Computed values

formula & symmetry & system & method & remark & result & experimental value \\
\hline
Re3WTe2S2Se4 & Pm & - & DFT-LDA & - & mean density of states in a window of roughly ±0.4 eV centred on E$_F$ 0.386 states/eV per atom & - \\
HfTaNb2S8 & C2/m & +3% biaxial strain in the (100) plane & rVV10 & - & mean density of states in a window of roughly ±0.4 eV centred on E$_F$ 0.460 states/eV per atom; elastic strain energy 19.21 meV per atom; mean biaxial stress (tension positive) 4.644 GPa & - \\
FrKNaSb & P-3m1 & - & PET-MAD-S 1.6+D3(BJ) (machine-learned potential) & - & cell volume per atom 42.3 A^3/atom & - \\
AgBiOSe & P4/nmm & - & MGGAC & - & calculated electronic band gap 0.99 eV & band gap = 0.96 eV (powder, optical characterization) \\
CaMgO$_4$ & R$\bar{3}$ & P$\bar{1}$ ordering, 50% unlike pairs & DFT (PBEsol) & - & electron band mass 1.29 mₑ & - \\
AuCu3 & P4/nmm & - & DFT (PBEsol) & without LO-TO splitting & highest optical phonon frequency at Γ 245 1/cm & - \\
Se$_5$Sn$_4$ & I4/m & strained +4.5% in shear between [100] and [001] & DFT (r2SCAN) & - & mean density of states in a window of roughly ±0.2 eV centred on E$_F$ 0.460 states/eV per atom; elastic strain energy 2.222 meV per atom; shear stress σ$_s$ 0.581 GPa & - \\
Cs2RbTaOF5 & I4mm & - & revTPSS & doubtful: a missing or small moment may come from starting with too little spin, or none & mean density of states in a window of roughly ±0.2 eV centred on E$_F$ 0.550 states/eV per atom & - \\
FeIn$_3$Mg & Pm$\bar{3}$m & - & PET-OMat-S (machine-learned potential) & not the ground state & minimum optical phonon frequency ω$_{min}$ at the Γ point (imaginary modes negative) 29.62 1/cm & - \\
PbCO3 & Pmmn & - & HSE06+BSE & - & E$_b$^exc of the direct-exciton ground state 0.745 eV; energy of the lowest optically active exciton 4.826 eV; refractive index at λ = 589 nm from the Bethe–Salpeter equation 2.265 & PbCO3 (cerussite, Pnma): refractive index = 2.08 (at 589 nm) \\
Al$_4$BaO$_7$ & C2/c & - & hybrid DFT (HSE06) & - & calculated minimum direct band gap 5.442 eV & - \\
Fe3CoPtNi7 & Pmmm & - & MACE-MPA-0 (machine-learned potential) & without LO-TO splitting & highest optical phonon frequency at Γ 262 1/cm & - \\
CrO$_2$Zn & Cmmm & - & LDA+U & - & total magnetic moment per atom 0.00 Bohr magnetons per atom & - \\
RhPdIn2 & P4/mmm & started as P4/mmm (form 2) & DFT (r2SCAN) & - & C13 142.9 GPa; C33 161.2 GPa; C44 70.47 GPa; energy per atom referenced to form 1 in space group P4/mmm -5.27 meV per atom; isotropic Poisson ratio (VRH) 0.385; aggregate compressional wave velocity V$_P$ 4.317 km/s & - \\
GaAlPAs & Pmm2 & - & WC & - & cell volume per atom 21.5 A^3/atom & - \\
Ba5Sn & P4/mmm & - & DFT (PBEsol) & - & minimum optical phonon frequency ω$_{min}$ at the Γ point (imaginary modes negative) 27.55 1/cm & - \\
AsSSc$_4$SeTe & Imma & Imma ordering, 50% unlike pairs & DFT (PBEsol) & - & heat of formation -1.59 eV/atom & - \\
OSr & Pm$\bar{3}$m & 20 GPa & TASK & - & hole effective mass (harmonic mean over directions) 0.721 mₑ & - \\
Ba2TiSnS6 & P4mm & -1.6% biaxial strain in the (001) plane & DFT (PBEsol) & - & cell volume per atom 24.7 A^3/atom & - \\
La$_2$NiO$_6$V & R$\bar{3}$ & +1% biaxial strain parallel to (0001) & DFT (r2SCAN) & not the ground state & total magnetic moment per atom 0.30 Bohr magnetons per atom & - \\
K$_2$O$_6$PoZr & Fm$\bar{3}$m & - & DFT (PBEsol) & - & minimum optical phonon frequency ω$_{min}$ at the Γ point (imaginary modes negative) 73.17 1/cm; birefringence Δn (n$_e$ − n$_o$) 0.000 & - \\
SrNbNO2 & P4/mmm & - & MACE-MPA-0 (machine-learned potential) & - & heat of formation -2.26 eV/atom & - \\
C$_{10}$H$_6$As$_4$S$_4$ & Fmmm & - & rVV10 & without LO-TO splitting & highest optical phonon frequency at Γ 3087 1/cm & - \\
CoCuAl2 & I4/mmm & -1% uniaxial strain along [110] & DFT (r2SCAN) & - & cell volume per atom 12.0 A^3/atom & - \\